{"formula": "Ag₄O₄STe", "sg": "P2₁3", "xc": "r²SCAN+rVV10", "cell volume per atom [Å³ per atom]": 16.2}
{"formula": "BaFNaTe", "sg": "P4/nmm", "xc": "r²SCAN+rVV10", "cell volume per atom [Å³ per atom]": 27.1}
{"formula": "AlNbO₄", "sg": "P2/c", "xc": "r2SCAN meta-GGA", "cell volume per atom [Å³ per atom]": 10.0}
{"formula": "Heusler Fe₂SiTi", "xc": "r2SCAN meta-GGA", "cell volume per atom [Å³ per atom]": 11.2}
{"formula": "V-phase AlSc₂Si₂", "xc": "r2SCAN meta-GGA", "cell volume per atom [Å³ per atom]": 17.3}
{"formula": "CePa2O7", "sg": "R-3m", "xc": "r²SCAN+rVV10", "cell volume per atom [Å³ per atom]": 13.4}
{"formula": "O₄ScY", "sg": "Cm", "xc": "HSE06 hybrid DFT", "cell volume per atom [Å³ per atom]": 11.7}
{"formula": "Ca4Al6CrO16", "sg": "I-4", "xc": "r2SCAN meta-GGA", "cell volume per atom [Å³ per atom]": 14.8}
{"formula": "Ag₂GeSTe₂", "sg": "Cmc2₁", "xc": "r²SCAN+rVV10", "cell volume per atom [Å³ per atom]": 27.5}
{"formula": "yavapaiite-type BaO₈P₂Ti", "xc": "r²SCAN+U", "cell volume per atom [Å³ per atom]": 13.9}
{"formula": "AgCdCuSiTe₄", "sg": "I-4", "xc": "HSE06+D3", "cell volume per atom [Å³ per atom]": 28.3}
{"formula": "orthorhombic perovskite O₃RhTb", "observed": "volume = 11.51 Å³/atom (294 K, diffraction)", "xc": "r²SCAN+rVV10", "cell volume per atom [Å³ per atom]": 11.3}
{"formula": "InPSZn", "sg": "R3m", "xc": "r2SCAN meta-GGA", "cell volume per atom [Å³ per atom]": 22.9}
{"formula": "Sc3O3(BO3)", "sg": "Cm", "xc": "r2SCAN meta-GGA", "cell volume per atom [Å³ per atom]": 11.2}
{"formula": "CdSe", "sg": "P3₂21", "observed": "CdSe (P63mc): volume = 28.05 Å³/atom (diffraction)", "xc": "HSE06+D3", "cell volume per atom [Å³ per atom]": 23.6}
{"formula": "Cu₂MgO₈P₂", "sg": "P1", "xc": "r²SCAN+U+rVV10", "cell volume per atom [Å³ per atom]": 10.8}
{"formula": "ErTl", "sg": "Pm-3m", "observed": "volume = 25.41 Å³/atom (diffraction)", "xc": "r2SCAN meta-GGA", "cell volume per atom [Å³ per atom]": 26.2}
{"formula": "Co₅Ru₂Si", "sg": "Pbam", "xc": "r2SCAN meta-GGA", "cell volume per atom [Å³ per atom]": 11.8}
{"formula": "As₃Ge₃Ti₁₀", "sg": "P-62m", "xc": "r2SCAN meta-GGA", "cell volume per atom [Å³ per atom]": 15.9}
{"formula": "Cr2P4O13", "sg": "P21/c", "observed": "volume = 11.81 Å³/atom (diffraction)", "xc": "r²SCAN+U", "cell volume per atom [Å³ per atom]": 11.9}
{"formula": "CrF₇MgRa", "sg": "P2₁/c", "xc": "r²SCAN+U", "cell volume per atom [Å³ per atom]": 13.4}
{"formula": "BrCd", "sg": "C2/m", "xc": "HSE06 hybrid DFT", "cell volume per atom [Å³ per atom]": 36.5}
{"formula": "Sr2InTaO6", "sg": "P21/c", "observed": "volume = 13.35 Å³/atom (diffraction)", "xc": "r2SCAN meta-GGA", "cell volume per atom [Å³ per atom]": 13.4}
{"formula": "CoGaMn", "sg": "P-3m1", "xc": "r2SCAN meta-GGA", "cell volume per atom [Å³ per atom]": 12.7}
{"formula": "Ag2TeI4", "sg": "C2/m", "xc": "r²SCAN+rVV10", "cell volume per atom [Å³ per atom]": 37.1}
{"formula": "NiPd₂Te₂", "sg": "Ibam", "xc": "r2SCAN meta-GGA", "cell volume per atom [Å³ per atom]": 18.7}
{"formula": "C₂CrTi", "sg": "R-3m", "xc": "r2SCAN meta-GGA", "cell volume per atom [Å³ per atom]": 9.4}
{"formula": "SiTe", "sg": "Cmc2₁", "xc": "vdW-DF-cx", "cell volume per atom [Å³ per atom]": 27.4}
{"formula": "C₅Ti₄W", "sg": "I4/m", "xc": "r2SCAN meta-GGA", "cell volume per atom [Å³ per atom]": 10.1}
{"formula": "NTi₃", "sg": "R-3c", "xc": "r2SCAN meta-GGA", "cell volume per atom [Å³ per atom]": 13.8}
{"formula": "K₂S₄Zn₃", "sg": "Ibam", "xc": "r2SCAN meta-GGA", "cell volume per atom [Å³ per atom]": 22.8}
{"formula": "CdHg₂MgSe₄", "sg": "I-42m", "xc": "HSE06 hybrid DFT", "cell volume per atom [Å³ per atom]": 28.5}